Calculated properties

Task: estimate the PET-OMAD-S (machine-learned potential) result for AgAl$_3$ (R$\bar{3}$m, No. 166).
Answer: bulk modulus 88 GPa

Task: estimate the GGA-PBEsol result for InGaNAs (Pmm2, No. 25).
Answer: bulk modulus 92 GPa

Q: What does GGA-PBE give for palladium silicide (Pd$_2$Si) (Fm$\bar{3}$m, No. 225)?
A: The bulk modulus is 155 GPa.

Q: What does GGA-PBEsol give for SiGe (R$\bar{3}$m, No. 166)?
A: The bulk modulus is 81 GPa.

Q: What does GGA-PBEsol give for half-Heusler LiZnAs (F-43m)?
A: The bulk modulus is 60 GPa.

In experiments on PbSe (Fm-3m), the bulk modulus is 50 GPa.
Q: What does GGA-PBE give for rock-salt lead selenide?
A: The bulk modulus is 47 GPa.

Task: estimate the PET-OMAD-S (machine-learned potential) result for Al$_3$P$_2$N (Cmc2$_1$, No. 36).
Answer: bulk modulus 110 GPa

In experiments on Na2S (Fm-3m), the bulk modulus is 49.4 GPa (antifluorite).
Task: estimate the GGA-PBE result for antifluorite sodium sulphide (Fm$\bar{3}$m, No. 225).
Answer: bulk modulus 28 GPa

Q: What does PET-OMAD-S (machine-learned potential) give for ScY$_2$AlN$_4$ (Cmmm, No. 65)?
A: The bulk modulus is 173 GPa.

Q: What does vdW-DF-cx give for HfSiC$_2$ (P$\bar{4}$m2, No. 115)?
A: The bulk modulus is 175 GPa.

Q: What does PET-OMAD-S (machine-learned potential) give for Be2C (Fm-3m)?
A: The bulk modulus is 195 GPa.

Q: What does GGA-PBEsol give for WVC2 (Pmm2)?
A: The bulk modulus is 346 GPa.

Q: What does GGA-PBEsol give for CdCSe$_3$ (R$\bar{3}$c, No. 167)?
A: The bulk modulus is 46 GPa.

Task: estimate the GGA-PBEsol result for RbKH$_2$ (P4/mmm, No. 123).
Answer: bulk modulus 14 GPa

Task: estimate the PET-OMAD-S (machine-learned potential) result for TiAl3-type TlPd$_3$ (I4/mmm, No. 139).
Answer: bulk modulus 155 GPa

As measured, unstrained NbC (Fm-3m) has a bulk modulus of 300 GPa (ultrasonic).
Task: estimate the PET-OMAD-S (machine-learned potential) result for NbC (P-6m2) (on the lattice of NbN).
Answer: bulk modulus 336 GPa

Experiment gives GaAs (F-43m) a bulk modulus of 78 GPa (single crystal, undoped, ultrasound).
Q: What does GGA-PBEsol give for zinc-blende gallium arsenide ((001)-plane biaxial strain: +4.5%)?
A: The bulk modulus is 55 GPa.

Q: What does GGA-PBEsol give for Sn$_3$SiO$_8$ (Immm, No. 71)?
A: The bulk modulus is 205 GPa.

Task: estimate the PET-OMAD-S (machine-learned potential) result for B2AsN (P-4m2).
Answer: bulk modulus 196 GPa

Task: estimate the GGA-PBEsol result for YTl (Pm$\bar{3}$m, No. 221) (same cell size and shape as MgTl).
Answer: bulk modulus 96 GPa

As measured, MgTiO3 (R-3) has a bulk modulus of 161 GPa (single crystal, high-pressure single-crystal X-ray diffraction).
Q: What does PET-OMAD-S (machine-learned potential) give for geikielite (MgTiO3) (R-3)?
A: The bulk modulus is 168 GPa.

Task: estimate the GGA-PBEsol result for luzonite-type InGa$_3$P$_4$.
Answer: bulk modulus 79 GPa

Q: What does GGA-PBEsol give for TiTaRu$_2$ (P4/mmm, No. 123)?
A: The bulk modulus is 252 GPa.

Q: What does GGA-PBEsol give for AlIn$_3$N$_4$ (Cm, No. 8)?
A: The bulk modulus is 148 GPa.

Experiment gives BN (F-43m) a bulk modulus of 370 GPa (cubic).
Q: What does LDA give for c-boron nitride?
A: The bulk modulus is 401 GPa.

In experiments on NaH (Fm-3m), the bulk modulus is 19 GPa (NaCl).
Q: What does PET-OMAD-S (machine-learned potential) give for rock-salt sodium hydride?
A: The bulk modulus is 22 GPa.

Task: estimate the GGA-PBEsol result for In$_2$Cu (P$\bar{3}$m1, No. 164).
Answer: bulk modulus 63 GPa

Q: What does GGA-PBEsol give for MgZnO$_2$ (P3m1, No. 156) ((0001)-plane biaxial strain: +0.75%)?
A: The bulk modulus is 128 GPa.

In the lab, NaFeAs (P4/nmm) shows a bulk modulus of 52.3 GPa (powder, synchrotron X-ray diffraction below 2.1 GPa).
Task: estimate the GGA-PBEsol result for sodium iron arsenide (NaFeAs) (P4/nmm, No. 129).
Answer: bulk modulus 52 GPa

Q: What does PET-OMAD-S (machine-learned potential) give for TiWRuCu (P4mm, No. 99)?
A: The bulk modulus is 211 GPa.

Experimentally, ZnTe (zincblende, F-43m) at ambient pressure has a bulk modulus of 51 GPa.
Task: estimate the PET-OMAD-S (machine-learned potential) result for sphalerite zinc telluride (under 4.5 GPa).
Answer: bulk modulus 70 GPa

Experiment gives GeTe (R3m) a bulk modulus of 36.7 GPa (resonant ultrasound spectroscopy at room temperature).
Q: What does GGA-PBEsol give for alpha-germanium telluride?
A: The bulk modulus is 44 GPa.